Task: estimate the GW (G₀W₀@PBEsol) result for GeSiN2O (P2_1, no. 4) ((100) biaxial strain, ε∥ = +1.5%, ε⊥ = 0).
Answer: calculated Eg 5.43 eV

Task: estimate the PW91 result for Bi2Se (P-3m1, no. 164) ((10-10)-plane biaxial strain: +2.4%).
Answer: calculated Eg 0.00 eV

Q: What does PBE+D3(BJ) give for Bi2SSeTe (R3m) (-1% biaxial strain in the (0001) plane)?
A: The calculated Eg is 0.27 eV.

Task: estimate the DFT-LDA result for Pt3Au (Cmmm, no. 65).
Answer: calculated Eg 0.00 eV

Q: What does HSE06@PBE give for rutile MgF2 (at a pressure of 7.5 GPa)?
A: The calculated Eg is 9.87 eV.
When MgF2 (P42/mnm) at ambient pressure is measured, the band gap is 12.4 eV (reflectance).

Task: estimate the r2SCAN+SOC result for ordered Zn0.5Hg0.5Te (R3m, no. 160) ((0001)-plane biaxial strain: -1%) (remark: doubtful: the gap is so narrow that the bands may be crossed or inverted).
Answer: calculated Eg 0.13 eV

Q: What does r2SCAN meta-GGA give for Mg2CdZn2Te5 (Imm2) (+1.5% biaxial strain in the (010) plane)?
A: The calculated Eg is 1.75 eV.

Q: What does DFT (PBE) give for Al2Te3 (R-3c, no. 167) (remark: doubtful: the gap is so narrow that the bands may be crossed or inverted)?
A: The calculated Eg is 0.11 eV.
Measurements on Al2Te3 (phase not stated) find a band gap of 2.5 eV.

Q: What does DFT-LDA give for an atomically thin sheet of PtSTe?
A: The calculated Eg is 0.00 eV.

Q: What does optB88-vdW give for infinite-layer SrFeO2 (P4/mmm, no. 123) (opposite spins on successive (100) layers)?
A: The calculated Eg is 0.00 eV.

Q: What does DFT (PBEsol) give for ordered PbS0.5Se0.5 (P2/m, no. 10) ((010)-plane biaxial strain: +1%) (remark: doubtful: the gap is so narrow that the bands may be crossed or inverted)?
A: The calculated Eg is 0.10 eV.
In the lab, unstrained PbS0.5Se0.5 (alloy, Fm-3m) shows a band gap of 0.33 eV (300 K).

Q: What does AM05 give for coesite (SiO2) (C2/c, no. 15)?
A: The calculated Eg is 5.77 eV.
When SiO2 (phase not stated) is measured, the band gap is 9.0 eV (indirect).

Task: estimate the WC result for Ru2Pt (P6_3/mmc, no. 194).
Answer: calculated Eg 0.00 eV

Task: estimate the GW (G₀W₀@PBE) result for BaPbAsBr (Pmm2, no. 25) (lattice fixed to that of BaPbAsI).
Answer: calculated Eg 0.93 eV

Q: What does r2SCAN+rVV10 give for WMo3Te8 (Pmm2)?
A: The calculated Eg is 0.85 eV.

Task: estimate the DFT-LDA result for an atomically thin sheet of Ga4Te2SeS (strained -1.2% along both in-plane axes).
Answer: calculated Eg 1.45 eV

Task: estimate the PBE0@PBE result for ordered ZrS1.5Se0.5 (P3m1, no. 156).
Answer: calculated Eg 2.01 eV

Q: What does HSE06@PBE give for W2MoO9 (Cmmm, no. 65) ((100)-plane biaxial strain: +3%)?
A: The calculated Eg is 1.74 eV.

Q: What does HSE06 hybrid DFT give for AlCl3 (R-3c, no. 167)?
A: The calculated Eg is 4.36 eV.

Q: What does DFT-LDA give for PbSrTi2O6 (Fm-3m, no. 225) (lattice fixed to that of BaSrTi2O6)?
A: The calculated Eg is 1.86 eV.
Experiment gives Pb0.5Sr0.5TiO3 (alloy) an optical gap of 3.55 eV (film).

Task: estimate the HSE06@PBE result for ordered InSe0.5S0.5 (Pm, no. 6) (61% unlike-species pairs, Pm ordering).
Answer: calculated Eg 1.19 eV

Q: What does DFT (PBEsol) give for ordered Mg0.2Hg0.8S (I-4m2, no. 119) (lattice fixed to that of CdHg4S5)?
A: The calculated Eg is 0.00 eV.

Task: estimate the DFT (PBEsol) result for Ta3V (P2/m, no. 10) ((001)-plane biaxial strain: +0.8%).
Answer: calculated Eg 0.00 eV

Task: estimate the DFT (PBE) result for PbRe2O6 (R-3m, no. 166) (uniaxially strained by -2.4% along [0001]).
Answer: calculated Eg 0.00 eV

Q: What does r2SCAN+SOC give for B1 ScN?
A: The calculated Eg is 0.32 eV.
As measured, it has a band gap of 0.9 eV.

Task: estimate the DFT-LDA result for InAlNSb (R3m, no. 160) ((0001)-plane biaxial strain: +1%).
Answer: calculated Eg 0.00 eV

Task: estimate the GFN1-xTB (tight binding) result for AgCuCl2 (R-3m) (at 16 GPa).
Answer: calculated Eg 0.63 eV

Q: What does GW (G₀W₀@PBE) give for Cu2GaScO4 (P-3m1, no. 164)?
A: The calculated Eg is 2.21 eV.

Task: estimate the SCAN result for HfNb5N6 (Cmmm, no. 65).
Answer: calculated Eg 0.00 eV

Q: What does DFT-LDA give for Sc2GaAlO6 (Cm, no. 8) ((100)-plane biaxial strain: +1.2%)?
A: The calculated Eg is 3.75 eV.

Task: estimate the PBEsol+U result for tetragonal SnTiO3.
Answer: calculated Eg 1.23 eV
Experimentally, SnTiO3 (R-3) has a band gap of 1.82 eV (powder, diffuse reflectance).

Task: estimate the HSE06 hybrid DFT result for Mg2TiGeO6 (R3, no. 146) ((0001)-plane biaxial strain: -3%).
Answer: calculated Eg 5.27 eV